Calculated properties

DFT-r2SCAN predicts that tetragonal CaCu2La2Sb4Zn in I-42d, tetragonal has a crystal density of 6.80 g/cm^3, an energy relative to competing phases of 54 meV atom⁻¹ and an atomization energy per atom of 3.78 eV/atom.

DFT-r2SCAN predicts that orthorhombic LiAl5S8 (lithium aluminum sulfide) in Pmma, orthorhombic has a mean atomic volume of 18.1 Å³ per atom.

DFT-HSE06 predicts that monoclinic Y3Ta2NbO12 (yttrium tantalum niobium oxide) in C2/c, monoclinic has a calculated energy gap including spin-orbit interaction of 5.32 eV.

DFT-PBEsol predicts that hexagonal GeNi2Sb in P-6m2, hexagonal has an enthalpy of formation of -0.30 eV/atom.

DFT-r2SCAN predicts that Y5Pt4AuSnSb4 in I-4 has a crystal density of 9.31 g/cm^3 and an atomization energy per atom of 5.28 eV/atom.

DFT-r2SCAN predicts that RbAgAu4 in Cmmm has an enthalpy of formation of -0.20 eV/atom.

r²SCAN+rVV10 predicts that the (110) surface of CuPt2O3 in Cccm has a γ_surf of 1.85 J/m².

DFT-r2SCAN gives orthorhombic AlSbTeZn in Pmn21, orthorhombic a shear modulus G of 28 GPa and an E-modulus of 72 GPa.

G₀W₀@r²SCAN gives Pt3Al4Si4 in Ibam (start: r²SCAN) an inelastic lifetime τ of 2 eV electrons in the G0W0 approximation of 11.5 fs, an electron inelastic mean free path λ at 2 eV in the G0W0 approximation of 4.9 nm, a hot-hole lifetime at 2 eV (G0W0) of 10.0 fs, a G0W0 hole inelastic mean free path at 2 eV of 4.6 nm and an electron inelastic mean free path λ at 5 eV in the G0W0 approximation of 1.6 nm.

DFT-r2SCAN gives the trigonal intermetallic Ba2Pd(01-13) surface in P-3m1, trigonal a γ_surf of 0.34 J/m².

DFT-r2SCAN gives rhombohedral BGdO3 in R-3c, rhombohedral an enthalpy of formation of -3.27 eV/atom.

DFT-HSE06 predicts that Mg5Al6O14 in R3 has a calculated smallest valence-to-conduction band separation at the same k-point of 6.99 eV.

DFT-r2SCAN predicts that Ca2Th4P5 in P-3m1 has a mean atomic volume of 27.4 Å³ per atom.

DFT-PBEsol predicts that orthorhombic V2H (vanadium hydride) in C222, orthorhombic has an enthalpy of formation of -0.20 eV/atom.

phonons alone in r²SCAN, at 300 K predicts that tetragonal CaRh2Si2 (calcium rhodium silicide) in I4/mmm, tetragonal (spin-orbit: if heavy) has a r2SCAN electron-phonon resistivity at 300 K, SOC-corrected where applicable of 10.83 μΩ-cm and an electron mean free path λ at 300 K (r2SCAN, with any SOC correction) of 15.7 nm.

DFT-r2SCAN predicts that rhombohedral MoO3 (molybdenum oxide) in R-3, rhombohedral has a mean atomic volume of 13.5 Å³ per atom. In the lab, MoO3 (Pnma) shows a volume of 12.68 Å³/atom (293 K, diffraction).